Simulation summary

BNbS [R-3m]
functional: r²SCAN+D3(BJ)
ΔEf: -1.10 eV/atom

KLaSSe2Sr [Cmcm]
functional: DFT (PBEsol)
electron effective mass m*: 0.72 m₀

FePtRe [P3m1]
functional: PET-OMat-S (machine-learned potential)
remark: not the ground state
lowest zone-centre optic mode frequency (negative when imaginary): 72.77 cm^-1

MgO2Zn [Pmmn], external pressure of 12 GPa
functional: M11
calculated lowest direct bandgap: 11.84 eV
experiment: MgO2Zn (alloy, P63mc): band gap 4.5 eV (film)

Ge2Si2Sn [R3m]
functional: PET-OMAD-S (machine-learned potential)
G_Hill: 35.23 GPa
Hill-averaged Young's modulus: 89.36 GPa
c11: 115.6 GPa
c12: 39.70 GPa
c13: 35.06 GPa
c33: 127.5 GPa

CdO5Sn2 [Cmcm]
functional: DFT (r2SCAN)
remark: doubtful
directionally averaged hole effective mass (harmonic mean): 1.282 m₀

HfPb2GeO8 [Cmm2], on the lattice of HfSn2GeO8
functional: DFT (r2SCAN)
static relative permittivity: 21.0

Ge3Se2SiTe2Zr4 [Fmm2]
functional: hybrid DFT (HSE06)
calculated electronic band gap: 0.00 eV

Ag7Si [Fm-3m]
functional: MACE-MPA-0 (machine-learned potential)
ΔEf: 0.09 eV/atom

PdRb2SSe [Imm2]
functional: r²SCAN+D3(BJ)-ATM
electron effective mass m*: 0.74 m₀

lithium tetraiodoaluminate (LiAlI4) [I-4], biaxially strained by -0.5% in the (100) plane
functional: hybrid DFT (HSE06)
remark: without LO-TO splitting
highest-frequency Γ mode without LO–TO splitting: 341 cm^-1

BeCdGe2P4 [I-4]
functional: TM
remark: doubtful
electron effective mass m*: 0.43 m₀